We ran HSE06 hybrid DFT on the neutral H interstitial (Hᵢ) in Bi1 Mn1 Na1 in P4/nmm (24-atom supercell) (remark: doubtful) and found that its net spin moment of the cell is 0.000 μB and its largest spin moment on one atom is 4.288 μB.

When a neutral missing Mg atom (V_Mg) (4-fold site) in B1 Mg3 N3 in P4/mmm (56-atom supercell) is calculated with r²SCAN+rVV10, the net spin moment of the cell is 2 μB and the largest spin moment on one atom is 0.314 μB.

When a neutral missing In atom (V_In) in Ba3 Cl1 In1 Se4 in I4/mcm (36-atom supercell) is calculated with r²SCAN+D4, the net spin moment of the cell is 1 μB and the largest spin moment on one atom is 0.393 μB.

We ran SCAN on a neutral missing Te atom (V_Te) in In2 S4 Te1 in I4/m (28-atom supercell) and found that its net spin moment of the cell is 2 μB and its largest spin moment on one atom is 0.254 μB.

We ran DFT-LDA on As at the Ge position (As_Ge) in Cu4 Ge2 Mn3 in P6̄2m (site fraction 1/6) (remark: doubtful) and found that its net spin moment of the cell is 26.36 μB.

When N at the O position (N_O) (next to 2 Zr) in O6 Pb2 Ti1 Zr1 in Cm (site fraction 1/18) is calculated with optPBE-vdW, the net spin moment of the cell is 1 μB and the largest spin moment on one atom is 0.482 μB.

We ran r2SCAN meta-GGA on a neutral native Re interstitial (Reᵢ) in ordered ReSe₀.₅Te₁.₅ in P1̄ (36-atom supercell) and found that its net spin moment of the cell is 0.997 μB and its largest spin moment on one atom is 0.586 μB.

We ran r²SCAN+D3(BJ) on a neutral missing Ga atom (V_Ga) (site 2 of 6) in Al2 As1 Ga6 Sb7 in P3m1 (48-atom supercell) (remark: doubtful: the moment doesn't fit the electron count, so bands are partly filled on this k-mesh) and found that its net spin moment of the cell is 0.778 μB and its largest spin moment on one atom is 0.158 μB.

When Ce substituting for Ca in Ca2Al2O5 in Ima2 (1 in 8) is calculated with r2SCAN meta-GGA, the net spin moment of the cell is 2 μB and the largest spin moment on one atom is 1.129 μB.

When vanadium at the Ti position in F2 O3 Sr2 Ti1 in P4/nmm (25% V doping) is calculated with GGA-PBEsol, the net spin moment of the cell is 0.920 μB and the largest spin moment on one atom is 0.658 μB.

When a neutral Sn vacancy in Tl2MnSnTe4 in I-42m (32-atom cell) is calculated with HSE06 hybrid DFT (remark: not the ground state), the net spin moment of the cell is 16 μB and the largest spin moment on one atom is 4.608 μB.

When N at the O position (N_O) (2-fold site) in Ca3 Ga2 O6 in I4/mmm (8.33% N doping) is calculated with r²SCAN+D3(BJ)-ATM, the net spin moment of the cell is 1 μB and the largest spin moment on one atom is 0.643 μB.

We ran rVV10 on Pb at the Li position (Pb_Li) in α-LiMgN in F4̄3m (site fraction 1/16) (remark: doubtful: the moment doesn't fit the electron count, so bands are partly filled on this k-mesh) and found that its net spin moment of the cell is 0.776 μB and its largest spin moment on one atom is 0.116 μB.

When Mn at the In position (Mn_In) (6-fold site) in brownmillerite Sr₂In₂O₅ (site fraction 1/8) is calculated with r²SCAN+rVV10, the net spin moment of the cell is 4 μB and the largest spin moment on one atom is 3.398 μB.

When a neutral N interstitial in AlB3N4 in P-43m (32-atom cell) is calculated with PBEsol+D3(BJ), the net spin moment of the cell is 0.978 μB and the largest spin moment on one atom is 0.498 μB.

We ran r2SCAN meta-GGA on a neutral I vacancy in K2TeI4 in I4/mmm (28-atom cell) and found that its net spin moment of the cell is 0.999 μB and its largest spin moment on one atom is 0.369 μB.

We ran GGA-PBEsol on Cl at the S position (Cl_S) (site 5 of 6) in Hg1 S6 Zn5 in P3m1 (site fraction 1/24) (remark: doubtful) and found that its net spin moment of the cell is 0.455 μB and its largest spin moment on one atom is 0.018 μB.

When Ru at the S position (Ru_S) in 2H-GaS (site fraction 1/16) is calculated with rVV10, the net spin moment of the cell is 1.994 μB and the largest spin moment on one atom is 1.496 μB.

We ran r²SCAN+D3(BJ) on a neutral missing Ga atom (V_Ga) (next to 1 As and 3 P) in As3 Ga4 In3 P4 in R3m (42-atom supercell) (remark: doubtful: the moment doesn't fit the electron count, so bands are partly filled on this k-mesh) and found that its net spin moment of the cell is 2.111 μB and its largest spin moment on one atom is 0.310 μB.

When Bi at the Mn position (Bi_Mn) in Mn2 O7 Sc2 in Fd3̄m (site fraction 1/8) is calculated with GGA-PBEsol, the net spin moment of the cell is 20 μB and the largest spin moment on one atom is 2.597 μB.

When a neutral missing O atom (V_O) (site 3 of 3) in K1 O3 Ta1 in Cmmm (30-atom supercell) is calculated with WC (remark: doubtful: the moment doesn't fit the electron count, so bands are partly filled on this k-mesh), the net spin moment of the cell is 1.058 μB and the largest spin moment on one atom is 0.294 μB.

When the neutral Cu interstitial (Cuᵢ) in La1 Mn1 O6 Sb1 in P312 (27-atom supercell) is calculated with GGA-PBEsol, the net spin moment of the cell is 8 μB and the largest spin moment on one atom is 2.316 μB.

We ran vdW-DF2 on C substituting for P (4-fold site) in RbKAuP in Amm2 (1 in 8) and found that its net spin moment of the cell is 1 μB and its largest spin moment on one atom is 0.410 μB.

We ran r2SCAN meta-GGA on Nb at the Te position (Nb_Te) in double perovskite NaMgLaTeO₆ (site fraction 1/4) and found that its net spin moment of the cell is 1 μB and its largest spin moment on one atom is 0.179 μB.

We ran r2SCAN meta-GGA on a neutral missing Ni atom (V_Ni) in H1 Ni2 in P3̄m1 (27-atom supercell) (remark: doubtful) and found that its net spin moment of the cell is 6.96 μB.

Experimentally, Ni0.5Pt0.5 (alloy, Fm-3m) has an ordered moment of 0.28 μB (for Ni, magnetic diffuse neutron scattering). We ran GGA-PBEsol on CuAu-type NiPt and found that its net spin moment of the cell is 15.88 μB and its largest spin moment on one atom is 0.684 μB.

When neutral antisite La on the Ba sublattice (La_Ba) in Ba1 F5 La1 in C2/c (28-atom supercell) is calculated with GGA-PBEsol, the net spin moment of the cell is 1 μB and the largest spin moment on one atom is 0.250 μB.

When a neutral missing Y atom (V_Y) in In2 N4 Sc1 Y1 in I4/mmm (32-atom supercell) is calculated with r2SCAN meta-GGA, the net spin moment of the cell is 3 μB and the largest spin moment on one atom is 0.413 μB.

When P substituting for Se (site 2 of 5) in a sheet of W2Mo3Se10 (1 in 20) is calculated with GGA-PBEsol, the net spin moment of the cell is 0.981 μB.

When a neutral missing As atom (V_As) (site 4 of 4) in Al2 As3 Ga2 P1 in Cm (32-atom supercell) is calculated with GGA-PBEsol (remark: doubtful), the net spin moment of the cell is 0.332 μB and the largest spin moment on one atom is 0.038 μB.

When P substituting for Se (site 2 of 2) in W3ReS4Se4 in Pmm2 (1 in 8) is calculated with HSE06+D3(BJ) (remark: doubtful: the run may have ended in a false, metastable or unconverged electronic or spin state), the net spin moment of the cell is 0.066 μB and the largest spin moment on one atom is 0.043 μB.

When Co at the Ag position (Co_Ag) in Ag1 Al1 S2 in P3m1 (site fraction 1/9) is calculated with GGA-PBEsol, the net spin moment of the cell is 2 μB and the largest spin moment on one atom is 1.709 μB.